Computed values

r2SCAN meta-GGA gives fergusonite YNbO4 (space group No. 15) (remark: without LO-TO splitting) a top optical phonon of 811 cm⁻¹. In the lab, YNbO4 (C2/c) shows a highest zone-centre phonon of 832 cm⁻¹ (M fergusonite (monoclinic), Raman-active modes only, Raman spectroscopy). r2SCAN+U predicts that MgNiP4O12 (space group C2/c) (remark: without LO-TO splitting) has a top optical phonon of 1342 cm⁻¹. r2SCAN+rVV10 gives PtP2S6 (space group C2) (remark: without LO-TO splitting) a top optical phonon of 590 cm⁻¹. r2SCAN meta-GGA gives Ca2SnO4 (space group No. 56) (remark: has imaginary modes; without LO-TO splitting) a top optical phonon of 767 cm⁻¹. r2SCAN meta-GGA gives CuMg3O4 (space group Cmmm) (remark: without LO-TO splitting) a top optical phonon of 585 cm⁻¹. r2SCAN meta-GGA gives apatite-type Ba10(PO4)6S (remark: without LO-TO splitting) a top optical phonon of 1079 cm⁻¹. r2SCAN+rVV10 predicts that Mn2Ga2S5 (space group No. 164) (remark: without LO-TO splitting) has a top optical phonon of 447 cm⁻¹. In experiments on Mn2Ga2S5 (P-3m1), the highest zone-centre phonon is 432 cm⁻¹ (single crystal, Raman). r2SCAN+rVV10 gives Ca3BiP (space group No. 62) (remark: without LO-TO splitting) a top optical phonon of 315 cm⁻¹.